Task: estimate the DFT (PBEsol) result for YIn3Ga2N6 in P3m1, trigonal.
Answer: calculated density 7.688 g/cm^3, nearest-neighbor distance averaged over all atoms 2.264 angstrom, a 3.235 angstrom, c-axis lattice parameter 15.65 angstrom and average distance from the In site to its 6 nearest neighbors 2.313 angstrom

Q: What does DFT (PBE) give for BaFe4Sb12 in Im-3?
A: The calculated density is 7.649 g/cm^3, the nearest-neighbor distance averaged over all atoms is 2.630 angstrom, the a is 9.248 angstrom and the average distance from the Ba site to its 12 nearest neighbors is 3.475 angstrom.
In experiments on it, a = 9.202 Å (filled skutterudite).

Task: estimate the DFT (PBEsol) result for InAl3O6 in R-3.
Answer: calculated density 5.065 g/cm^3, nearest-neighbor distance averaged over all atoms 1.900 angstrom, a 4.963 angstrom, c-axis lattice parameter 26.91 angstrom and average distance from the Al site to its 6 nearest neighbors 1.948 angstrom

Q: What does DFT (PBE) give for cubic EuTiO3 (-1% [110] uniaxial strain)?
A: The calculated density is 6.823 g/cm^3, the nearest-neighbor distance averaged over all atoms is 2.118 angstrom, the minimum distance from O to its nearest neighbors is 1.957 angstrom, the longest O bond length in the first coordination shell is 1.968 angstrom and the avg. transverse strain εT is 0.275 %.
Experimentally, unstrained EuTiO3 (perovskite type, Pm-3m) has a density of 6.952 g/cm³ (X-ray cell volume).

Task: estimate the DFT (PBEsol) result for DyHf2Zr in Pmm2, orthorhombic.
Answer: calculated density 10.97 g/cm^3, nearest-neighbor distance averaged over all atoms 3.137 angstrom, a 3.202 angstrom, lattice constant b 5.120 angstrom, c-axis lattice parameter 5.635 angstrom and average distance from the Dy site to its 12 nearest neighbors 3.211 angstrom

Task: estimate the DFT (PBE) result for Li2InFeSe4 in F222, orthorhombic.
Answer: calculated density 4.976 g/cm^3, nearest-neighbor distance averaged over all atoms 2.611 angstrom, a 7.766 angstrom, lattice constant b 7.769 angstrom, c-axis lattice parameter 11.07 angstrom and d_avg (Se site to first-shell neighbours) 2.730 angstrom

Q: What does DFT (PBEsol) give for LiAsSe2 in P4/mmm, tetragonal?
A: The calculated density is 5.185 g/cm^3, the nearest-neighbor distance averaged over all atoms is 2.629 angstrom, the a is 3.821 angstrom, the c-axis lattice parameter is 5.258 angstrom and the closest interatomic contact involving lithium is 2.629 angstrom.

Q: What does DFT-LDA give for Pd3NiSi8 in Cmmm?
A: The calculated density is 5.573 g/cm^3, the nearest-neighbor distance averaged over all atoms is 2.393 angstrom, the a is 7.891 angstrom, the c-axis lattice parameter is 3.947 angstrom and the average distance from the Pd site to its 8 nearest neighbors is 2.470 angstrom.

Q: What does DFT (PBEsol) give for La3ScO6 in R3, rhombohedral?
A: The calculated density is 6.031 g/cm^3, the nearest-neighbor distance averaged over all atoms is 2.206 angstrom, the a is 5.977 angstrom, the c-axis lattice parameter is 14.89 angstrom and the average distance from the La site to its 6 nearest neighbors is 2.427 angstrom.

Task: estimate the DFT (PBE) result for TaVSe5 in I4mm, tetragonal.
Answer: calculated density 3.932 g/cm^3, nearest-neighbor distance averaged over all atoms 2.375 angstrom, a 6.666 angstrom, c-axis lattice parameter 11.91 angstrom and average distance from the Se site to its 2 nearest neighbors 2.422 angstrom

Q: What does DFT (PBEsol) give for Se in Pm-3m, cubic?
A: The calculated density is 6.086 g/cm^3, the nearest-neighbor distance averaged over all atoms is 2.783 angstrom, the a is 2.783 angstrom and the average distance from the Se site to its 6 nearest neighbors is 2.783 angstrom.
Measurements on Se (hexagonal, P3121) find a density of 4.8 g/cm³ (300 K).

Q: What does DFT (PBEsol) give for ordered ZnTe0.5S0.25Se0.25 in P1, triclinic?
A: The calculated density is 5.406 g/cm^3, the nearest-neighbor distance averaged over all atoms is 2.442 angstrom, the a is 8.169 angstrom, the lattice constant b is 8.169 angstrom and the c-axis lattice parameter is 9.140 angstrom.

Task: estimate the rev-vdW-DF2 result for MnBi2Se4 in R-3m.
Answer: calculated density 7.125 g/cm^3, nearest-neighbor distance averaged over all atoms 2.800 angstrom, a 4.067 angstrom, c-axis lattice parameter 38.49 angstrom and average distance from the Se site to its 3 nearest neighbors 2.791 angstrom
As measured, MnBi2Se4 (R-3m) has a = 4 Å (film, 20 layers, STM atomic imaging).

Q: What does DFT (PBE) give for Ga5Sb3Bi2 in R3m, rhombohedral?
A: The calculated density is 5.987 g/cm^3, the nearest-neighbor distance averaged over all atoms is 2.716 angstrom, the a is 4.463 angstrom, the c-axis lattice parameter is 54.60 angstrom and the average distance from the Ga site to its 4 nearest neighbors is 2.732 angstrom.

Task: estimate the DFT (PBEsol) result for chalcopyrite MgSiN2.
Answer: calculated density 3.145 g/cm^3, nearest-neighbor distance averaged over all atoms 1.840 angstrom, a 4.610 angstrom, c-axis lattice parameter 7.988 angstrom and closest interatomic contact involving magnesium 2.097 angstrom
Experiment gives MgSiN2 (Pna21) a density of 3140 kg/m³ (ceramic, 300 K).

Q: What does DFT (PBEsol) give for MoWAl in I4mm, tetragonal?
A: The calculated density is 11.09 g/cm^3, the nearest-neighbor distance averaged over all atoms is 2.673 angstrom, the a is 3.228 angstrom, the c-axis lattice parameter is 8.818 angstrom and the average distance from the W site to its 14 nearest neighbors is 2.888 angstrom.